Simulation summary

[r²SCAN+SOC] Li2BaMg2Si2 (lithium barium magnesium silicide) in R-3m, No. 166, Ga-for-Li substitution (Ga_Li), 1 in 14: substitution energy = 0.22 eV
[HSE] Sr2HgP2 (strontium mercury phosphide) in Cmc2_1, No. 36: computed widest gap near the Fermi level = 1.070 eV, computed gap between filled and empty levels = 1.070 eV
[BLYP] Ba2InGa7 in P-4m2, neutral O interstitial, 30-atom cell, from the pure elements (remark: doubtful: it includes the strain energy of another functional's geometry): formation energy = -2.52 eV
[r²SCAN] intermetallic Au3GaAl2 in P2_1/m, No. 11, neutral Au antisite on the Ga site (Au_Ga), 24-atom cell: density of states within about 0.4 eV of the Fermi level = 0.270 states/eV per atom
[GGA-PBEsol] Ti5Ir6Zn in Immm: bulk modulus = 245 GPa
[r²SCAN+rVV10] PtSSe in P3m1, neutral Pt-on-Se antisite (site 2 of 3), 36-atom cell: density of states within about 0.4 eV of the Fermi level = 0.071 states/eV per atom
[PET-OMAD-S (machine-learned potential)] V2Mo3 in R-3m: bulk modulus = 225 GPa
[r²SCAN] TaGe2 (tantalum germanide) in P6_222, No. 180: volume = 16.0 Å³/atom; vs experiment: volume 15.79 Å³/atom (diffraction)
[PBEsol+DMFT] Fe3Ni in R-3m, neutral Ni vacancy, 32-atom cell: largest lasting moment of a d shell in the paramagnet = 2.151 μB, largest instantaneous moment of a d shell = 2.562 μB
[r²SCAN] Ti3MnPd4 in P4/mmm, neutral Ti vacancy (14-fold site), 32-atom cell, from the pure elements (remark: doubtful: it includes the strain energy of another functional's geometry): formation energy = 3.09 eV
[GGA-PBEsol] La2GeS5 in Pbam, No. 55, neutral Ge vacancy (V_Ge), 32-atom cell (remark: doubtful): net spin moment of the cell = 0.222 μB, largest spin moment on one atom = 0.051 μB
[HSE12] HfTa5Mo4 in P4/mmm: computed band gap = 0.00 eV